Calculated properties

- AgCu₂TaTe₂S₂ (P222): r2SCAN meta-GGA theoretical E_g^dir 1.68 eV
- La₃AsSe₃ (R3c): HSE06 hybrid DFT theoretical E_g^dir 1.45 eV, theoretical energy gap including spin-orbit interaction 1.37 eV
- SnH₆C₂P₂O₆ (P31c): HSE06 hybrid DFT theoretical E_g^dir 6.68 eV
- Ag₂CuPO₄ (P1): HSE06 hybrid DFT theoretical E_g^dir 2.24 eV, theoretical energy gap including spin-orbit interaction 1.71 eV, mass per unit volume 5.78 g/cm³, energy relative to competing phases 91 meV per atom
- In2Se5 (P21/m): HSE06 hybrid DFT theoretical E_g^dir 1.98 eV
- Cd₂Zn₂AsPI₂ (Pc): r2SCANh theoretical E_g^dir 2.27 eV, mass per unit volume 5.03 g/cm³, energy relative to competing phases 12 meV per atom
- Al₂GeO₅ (Pnnm): HSE06 hybrid DFT theoretical E_g^dir 5.74 eV, mass per unit volume 3.80 g/cm³, energy relative to competing phases 9 meV per atom
- Mg₂Sc₇InZrTe₁₄Se₂ (R3m): r2SCAN meta-GGA theoretical E_g^dir 0.33 eV
- GaCrO4 (Cmcm): HSE06 hybrid DFT theoretical E_g^dir 2.21 eV, mass per unit volume 4.59 g/cm³, energy relative to competing phases 176 meV per atom
- SrNb₂O₆ (Pbcn): HSE06 hybrid DFT theoretical E_g^dir 5.48 eV, mass per unit volume 5.07 g/cm³, energy relative to competing phases 10 meV per atom; vs experimental value: SrNb2O6 (P21/c): band gap 4.18 eV (powder, UV-vis diffuse reflectance absorption edge); SrNb2O6 (monoclinic, P21/c): density 5.11 g/cm³ (298 K)
- LiHTeO4 (Pc): HSE06 hybrid DFT theoretical E_g^dir 4.48 eV
- Pd₂ThSe₂ (P-3m1): HSE06 hybrid DFT theoretical E_g^dir 0.64 eV, theoretical energy gap including spin-orbit interaction 0.61 eV